DFT results

PdCu3 [P63/mmc] by MACE-MPA-0 (machine-learned potential) -> mean atomic volume 12.9 A^3/atom; vs experimental value: PdCu3 (P4/mmm): volume 12.50 Å³/atom (diffraction)
Ge1 S2 [P3₁21, #152], +1.5% equibiaxial strain in (0001) by CHGNet 0.3.0 (machine-learned potential) -> mean atomic volume 23.8 A^3/atom; vs experimental value: unstrained Ge1 S2 (I-42d): volume 22.88 Å³/atom (diffraction)
Al7 P1 Sb6 [I4̄m2, #119] by LDA -> mean atomic volume 27.4 A^3/atom
Co1 Cu5 [C2/m, #12] by EAM (force field) -> mean atomic volume 11.7 A^3/atom
Ac1 Cl1 S1 [F4̄3m, #216], -1% equibiaxial strain in (111) by HSE12 -> mean atomic volume 28.7 A^3/atom
α-Ti [P6₃/mmc, #194], -1.2% equibiaxial strain in (101̄0) by PBEsol -> mean atomic volume 16.5 A^3/atom; vs experimental value: unstrained Ti (P63/mmc): volume 17.66 Å³/atom (diffraction)
Ga1 Sb1 Ti1 [P4/nmm, #129] by HSE06 -> mean atomic volume 19.0 A^3/atom
Cu2 Ga3 Ni1 Zr3 [P6̄2m, #189] by HISS -> mean atomic volume 15.9 A^3/atom